DFT results

We ran LDA on tetragonal FePd6Au intermetallic (P4/mmm, tetragonal) and found that its net spin moment is 0.58 μB/atom.
When hexagonal Bi (bismuth) (P63/mmc, hexagonal) is calculated with PET-OMat-S (machine-learned potential), the volume is 31.0 Å3/atom. In the lab, Bi (R-3m) shows a volume of 35.39 Å³/atom (diffraction).